Within r2SCAN meta-GGA, tetragonal LuBi2O4Cl (#123) is found to have a calculated widest DOS gap near the Fermi level EF of 1.899 eV and a calculated HOMO-LUMO gap of 1.899 eV.
Within DFT-LDA, Pb substituting for Bi (site 1 of 2) in ScBi2GaO6 (R3) (1 in 8) is found to have a calculated widest DOS gap near the Fermi level EF of 2.430 eV and a calculated HOMO-LUMO gap of 0.197 eV.
A neutral titanium vacancy in MgAgAs-type TiPtGe (24-atom supercell) was studied in r2SCAN meta-GGA, where its calculated widest DOS gap near the Fermi level EF equals 0.644 eV and its calculated HOMO-LUMO gap equals 0.000 eV.
Within DFT-LDA, a tantalum atom occupying a tungsten lattice site (site 2 of 4) in monoclinic W4Se5Te3 (#6) (1/8 substitution) is found to have a calculated widest DOS gap near the Fermi level EF of 0.735 eV and a calculated HOMO-LUMO gap of 0.000 eV.
A tantalum atom occupying a niobium lattice site in monoclinic KNbCl6 (potassium niobium chloride) (#4) (1/4 substitution) was studied in PBE+D3(BJ), where its calculated widest DOS gap near the Fermi level EF equals 2.218 eV and its calculated HOMO-LUMO gap equals 2.218 eV.
Within DFT-LDA, Sn3Ge3N8 (Pm) is found to have a calculated widest DOS gap near the Fermi level EF of 1.342 eV and a calculated HOMO-LUMO gap of 1.342 eV.
Hg substituting for Ga in GaP (P3m1) (1 in 18) was studied in DFT (PBEsol), where its calculated widest DOS gap near the Fermi level EF equals 1.124 eV and its calculated HOMO-LUMO gap equals 0.000 eV. As measured, undoped GaP (phase not stated) has a band gap of 2.34 eV (77 K).
trigonal Ge2As2Te5 (#164) was studied in DFT-LDA (remark: doubtful: the k-points may have missed a band edge, or a crossing of bands), where its calculated widest DOS gap near the Fermi level EF equals 0.300 eV and its calculated HOMO-LUMO gap equals 0.300 eV.
monoclinic Ga5PAs4 (#8) was studied in HSE06@PBE, where its calculated widest DOS gap near the Fermi level EF equals 1.477 eV and its calculated HOMO-LUMO gap equals 1.477 eV. In the lab, GaP0.2As0.8 (alloy, F-43m) shows a band gap of 1.67 eV (polycrystal, 1e+17 carriers per cm³, 300 K, direct, electroreflectance).
A neutral Mg vacancy in MgHgS2 (R3m) (28-atom cell) was studied in HSEsol, where its calculated widest DOS gap near the Fermi level EF equals 1.302 eV, its calculated HOMO-LUMO gap equals 0.292 eV, its net spin magnetic moment per cell equals 2 μ_B and its largest on-site spin moment equals 0.164 μ_B.
A neutral silicon vacancy (site 2 of 3) in monoclinic Ge3Si3N8 (#6) (42-atom supercell) was studied in r2SCAN meta-GGA, where its calculated widest DOS gap near the Fermi level EF equals 2.038 eV and its calculated HOMO-LUMO gap equals 0.758 eV.
A carbon atom occupying a germanium lattice site (site 2 of 4) in rhombohedral GeSi3 (#160) (1/12 substitution) was studied in DFT (PBEsol), where its calculated widest DOS gap near the Fermi level EF equals 0.370 eV and its calculated HOMO-LUMO gap equals 0.370 eV.
An indium atom occupying a gallium lattice site in orthorhombic Ga2AlAs3 (gallium aluminum arsenide) (#44) (1/10 substitution) was studied in PBE0@PBE, where its calculated widest DOS gap near the Fermi level EF equals 2.191 eV and its calculated HOMO-LUMO gap equals 2.191 eV.
Within DFT-LDA, a neutral potassium vacancy (site 1 of 2) in rhombohedral K2O6BrCl (#160) (70-atom supercell) (remark: doubtful: the moment doesn't fit the electron count, so bands are partly filled on this k-mesh) is found to have a calculated widest DOS gap near the Fermi level EF of 4.336 eV and a calculated HOMO-LUMO gap of 0.000 eV.
trigonal WMoSe4 (tungsten molybdenum selenide) (#164) was studied in LAK, where its calculated widest DOS gap near the Fermi level EF equals 0.945 eV and its calculated HOMO-LUMO gap equals 0.945 eV. When Mo0.5W0.5Se2 (monolayer, P63/mmc) is measured, the optical gap is 1.63 eV (monolayer, 12 K, photoluminescence).
A neutral hydrogen interstitial defect in orthorhombic Hf3TiO8 (hafnium titanium oxide) (#42) (24-atom supercell) was studied in DFT (PBE), where its calculated widest DOS gap near the Fermi level EF equals 3.293 eV and its calculated HOMO-LUMO gap equals 0.017 eV.